First-principles data

hexagonal molybdenum phosphide [No. 194]
functional: r2SCAN meta-GGA
remark: doubtful
DOS(EF): 0.437 states/eV per atom

rhombohedral Sn5Ga3 [No. 166]
functional: DFT (PBEsol)
DOS(EF): 0.431 states/eV per atom

orthorhombic ordered Sn0.5Ge0.5Te [No. 31], at 3 GPa
functional: rev-vdW-DF2
DOS(EF): 0.070 states/eV per atom

tetragonal PtBi4 [No. 125], +3.6% shear strain between [110] and [001]
functional: WC
remark: doubtful
DOS(EF): 0.465 states/eV per atom

face-centered cubic nickel
functional: DFT-LDA
DOS(EF): 1.637 states/eV per atom
mean magnitude of the group velocity on the Fermi surface: 2.985 10⁵ m/s
spin polarization near EF: -80.16 %
largest local magnetic moment (spin contribution): 0.604 μB
lab value: ordered moment 0.6 μB (for Ni, reduced to saturation at 0 K)

cubic MgTiAgTl [No. 216], on the lattice of MgHfAgTl
functional: r2SCAN meta-GGA
DOS(EF): 0.678 states/eV per atom
mean magnitude of the group velocity on the Fermi surface: 3.313 10⁵ m/s
spin polarization near EF: 61.53 %
largest local magnetic moment (spin contribution): 1.122 μB

Pd3Cd3Bi2 [Pm]
functional: WC
DOS(EF): 0.444 states/eV per atom

cubic Ta2MoCd [No. 225]
functional: DFT-LDA
DOS(EF): 0.279 states/eV per atom
mean magnitude of the group velocity on the Fermi surface: 2.425 10⁵ m/s

monoclinic TaWCN [No. 8], +4.5% uniaxial strain along [010]
functional: LAK
DOS(EF): 0.075 states/eV per atom

orthorhombic IrCoSi2 [No. 31]
functional: DFT (PBEsol)
DOS(EF): 0.429 states/eV per atom

tetragonal MgCoTe2 [No. 115]
functional: DFT (PBE)
remark: not the ground state
DOS(EF): 0.965 states/eV per atom
mean magnitude of the group velocity on the Fermi surface: 2.857 10⁵ m/s

cubic indium bismuthide [No. 216]
functional: r2SCAN meta-GGA
DOS(EF): 0.023 states/eV per atom